Calculated properties

ordered Cd0.5Zn0.5O (No. 156), on the lattice of MgZnO2 by HSEsol => computed band gap 1.43 eV
BaInH3 (No. 221) by GGA-PBEsol => formation energy -0.10 eV/atom
ordered MnHg0.5Cd0.5 (No. 225) by RPBE => magnetic moment 0.00 μB/atom
NiCo2Fe2 (No. 160) by GGA-PBEsol => formation energy 0.05 eV/atom
manganese(II) iodide (MnI2), sheet by r²SCAN (remark: not the ground state) => ionization potential 5.98 eV
AlLaH6 (No. 166), +1% biaxial strain in the (0001) plane, other dimensions held by GGA-PBEsol => computed band gap 2.27 eV
GdS (Fm-3m), -1.5% biaxial strain in the (11-20) plane by SevenNet-0 (machine-learned potential) => volume 21.7 Å³/atom
Sr4HgCdGe2 (R-3m), at 4 GPa by GGA-PBEsol => change in volume -8.568 %
antimony selenide (Sb2Se3), sheet by HSE06@PBE => computed band gap 1.22 eV
Nb3Sc (No. 10) by GGA-PBE => density of states within about 0.2 eV of the Fermi level 1.322 states/eV per atom
TiO2-II (Pbcn), -2% uniaxial strain along [010] by SevenNet-0 (machine-learned potential) => volume 10.4 Å³/atom [lab value: unstrained TiO2 (P42/mnm): volume = 10.40 Å³/atom (diffraction)]
ordered Sn0.2Ge0.1Si0.7 (No. 8), +1% biaxial strain in the (010) plane by HSE06@PBE => computed smallest direct gap 1.101 eV